DFT results

Formula & Space group & Case & Method & Remark & Result & expt. \\
\hline
YCuS2 & C2/m & on the lattice of YCuSe2 & LDA & doubtful & electron band mass 1.23 m0 & - \\
Pt$_{2}$Ni$_{3}$AgAl$_{6}$ & Amm2, No. 38 & - & PET-OMat-S (machine-learned potential) & without LO-TO splitting & highest optical phonon frequency at Γ 357 cm^-1 & - \\
rock-salt cadmium sulphide & - & +1.2% (111) biaxial strain & SCAN+rVV10 & - & atomic volume 20.3 Å3/atom & unstrained CdS (F-43m): volume 24.81 Å³/atom (diffraction) \\
BeP$_{2}$ (beryllium diphosphide) & P2$_{1}$/c, No. 14 & - & r2SCAN & doubtful & electron band mass 0.45 m0 & - \\
BiTaSe$_{4}$ & C2/m, No. 12 & - & PET-OMat-S (machine-learned potential) & doubtful: it includes the strain energy of another functional's geometry & ΔE$_{f}$ -0.50 eV/atom & - \\
BaSr$_{4}$Sc & Amm2, No. 38 & - & HSE06 & - & atomic volume 50.7 Å3/atom & - \\
C$_{2}$H$_{7}$N$_{3}$S$_{2}$ & P$\bar{1}$, No. 2 & - & r²SCAN+D3(BJ) & - & calculated density 1.690 g cm⁻³; average nearest-neighbor distance 1.191 Å; cell parameter a 4.596 Å; unit-cell parameter b 6.964 Å; lattice parameter c 8.661 Å; mean first-shell distance ⟨R⟩ for the S site 1.704 Å & - \\
SrPtCuGa2 & P4/nmm & +0.5% biaxial strain in the (001) plane & HSE06 & - & atomic volume 19.7 Å3/atom & - \\